DFT results

With MACE-MPA-0 (machine-learned potential), we obtain for Ga4P2AsSb in R3m a formation enthalpy of -0.30 eV/atom.
With PBE+D3(BJ), we obtain for AlGaCu₂O₄ in Pnnm (remark: doubtful: it includes the strain energy of another functional's geometry) a formation enthalpy of -1.68 eV/atom.
Calculations on NiMnNa₄Cl₈ in P2/m with revPBE (remark: doubtful: it includes the strain energy of another functional's geometry) yield a formation enthalpy of -1.35 eV/atom.
With r2SCAN, we obtain for ordered Sn₀.₂Si₀.₁Ge₀.₇ in Cm a formation enthalpy of 0.05 eV/atom.
With r²SCAN+SOC, we obtain for Heusler AlRu₂Ti (remark: doubtful: it includes the strain energy of another functional's geometry) a formation enthalpy of -0.83 eV/atom.
With PBE+D3(BJ), we obtain for a 2D sheet of In₃Se₂S in Cm (1L) a formation enthalpy of -0.45 eV/atom.
When Zr2Cu (I4/mmm) is measured, the formation enthalpy is -33 kJ/mol (by calorimetry). With MACE-MPA-0 (machine-learned potential), we obtain for C11b Zr₂Cu a formation enthalpy of -0.14 eV/atom.
With PBEsol, we obtain for TiHf₂Si₃C₆ in Cm (remark: doubtful: it includes the strain energy of another functional's geometry) a formation enthalpy of -0.04 eV/atom.
With PET-OMAD-S (machine-learned potential), we obtain for Ge₃C in R3m a formation enthalpy of 0.51 eV/atom.
With PBE+D3(BJ), we obtain for AlIn₂N₃ in Cm (remark: doubtful: it includes the strain energy of another functional's geometry) a formation enthalpy of -0.44 eV/atom.
Calculations on Ru₂TaTi in P4/mmm with LDA (remark: doubtful: it includes the strain energy of another functional's geometry) yield a formation enthalpy of -0.52 eV/atom.
Calculations on PdRb₂C₂ in P3̄m1 with LDA (remark: doubtful: it includes the strain energy of another functional's geometry) yield a formation enthalpy of 0.10 eV/atom.
Calculations on ordered Cd₀.₂₅Zn₀.₇₅Te in Pm with PBEsol yield a formation enthalpy of -0.38 eV/atom.
With PET-OMAD-S (machine-learned potential), we obtain for Sc5InN6 in C2/m a formation enthalpy of -1.70 eV/atom.
Calculations on MoVTi₂Si₈ in C222 with r²SCAN+rVV10 yield a formation enthalpy of -0.50 eV/atom.
With PBEsol, we obtain for RuWSi in P6̄2m (remark: doubtful: it includes the strain energy of another functional's geometry) a formation enthalpy of -0.26 eV/atom.
With PBE, we obtain for PdNi₂TaTi₂Ge₃ in Amm2 a formation enthalpy of -0.53 eV/atom.
Calculations on a 2D sheet of Sn₄S₃O with PBE (remark: doubtful: it includes the strain energy of another functional's geometry) yield a formation enthalpy of -0.56 eV/atom.
Calculations on a sheet of Mo3WTe8 with LDA yield a formation enthalpy of -0.21 eV/atom.
Measurements on Li2SiO3 (Cmc21) find a formation enthalpy of -1648.1 kJ/mol (298 K). Calculations on lithium metasilicate in Cmc2₁ with MACE-MPA-0 (machine-learned potential) yield a formation enthalpy of -2.67 eV/atom.
With PBE, we obtain for TiZrSr₂O₆ in I4/m a formation enthalpy of -3.20 eV/atom.
Calculations on a 2D sheet of rhombohedral bismuth triiodide (1L) with MACE-MPA-0+D3(BJ) (machine-learned potential) yield a formation enthalpy of -0.76 eV/atom.
With PBEsol, we obtain for Zn2In3GaTe8 in C2 a formation enthalpy of -0.32 eV/atom.
Measurements on ZrC (Fm-3m) find a formation enthalpy of -184.6 kJ/mol (fcc, 298 K). Calculations on B1 zirconium carbide with r2SCAN (remark: doubtful: it includes the strain energy of another functional's geometry) yield a formation enthalpy of -1.07 eV/atom.